DFT results

formula & symmetry & system & theory & remark & volume per atom [A^3/atom] & observed \\
\hline
LaGaSe2 & P21 & at 4 GPa & PET-OMAD-S (machine-learned potential) & - & 22.6 & - \\
LaPtSn & P-6m2, no. 187 & -3.6% isotropic strain within the (11-20) plane & GGA-PBEsol & - & 23.2 & unstrained LaPtSn (Pnma): volume 23.63 Å³/atom (diffraction) \\
PdCu & C2/m, no. 12 & - & PET-MAD-S 1.6 (machine-learned potential) & - & 13.3 & PdCu (Pm-3m): volume 13.34 Å³/atom (diffraction) \\
monoclinic wolframite scandium niobate & - & +1% isotropic strain within the (001) plane & r2SCAN-L & - & 11.8 & - \\
arsenic dioxide & Im-3m, no. 229 & - & HSE06+D3(BJ) & - & 10.4 & AsO2 (Pnma): volume 13.63 Å³/atom (diffraction) \\
Sc6In4AlGa & I4/mmm, no. 139 & - & HSE & - & 21.2 & - \\
CdMg2SeTe2 & I-4m2, no. 119 & - & GGA-PBEsol & - & 31.1 & - \\
Ga5BP6 & Pmm2 & - & r²SCAN & - & 18.7 & - \\
Sn3PbTe4 & Pm-3m, no. 221 & - & r2SCAN+rVV10 & - & 32.3 & - \\
AuCuHgSnS4 & I-4, no. 82 & - & AM05 & - & 22.4 & - \\
white tin (tin) & - & -1.2% strain applied along the [100] axis & GFN1-xTB (tight binding) & doubtful & 23.2 & unstrained Sn (I41/amd): volume 27.06 Å³/atom (298 K, diffraction) \\
PbGe12Si3 & P3m1, no. 156 & - & BEEF-vdW & - & 24.5 & - \\
Pt5Cd & P4/mmm, no. 123 & - & GGA-PBEsol & - & 15.5 & - \\
lithium niobate & P-1, no. 2 & - & r2SCAN+D3(BJ) & - & 12.1 & LiNbO3 (R3c): volume 10.55 Å³/atom (diffraction) \\
Ti4InC2Se & P-6m2, no. 187 & - & HSE & - & 14.0 & - \\
RhPt & I41/amd, no. 141 & - & HSE & - & 14.3 & - \\
zirconium monosulfide & P4/nmm, no. 129 & - & PET-OMat-S (machine-learned potential) & - & 18.1 & volume 19.88 Å³/atom (diffraction) \\
SnAs3 & Pmm2, no. 25 & - & GGA-PBEsol & - & 22.1 & - \\
MgYAuGa & F-43m, no. 216 & +2% strain applied along the [110] axis & TM & - & 20.1 & - \\
Mg2PbSiP4 & I-4, no. 82 & - & r²SCAN & - & 23.6 & - \\
KInC2O6 & R-3 & +0.8% biaxial strain in the (0001) plane & LDA & - & 12.6 & - \\
HfTaGe & Fmmm & - & LDA & - & 17.1 & - \\
SnHg3S4 & P-43m, no. 215 & - & GGA-PBEsol & - & 27.1 & - \\
NaAsSe3 & C2/m, no. 12 & - & HSE & - & 28.2 & - \\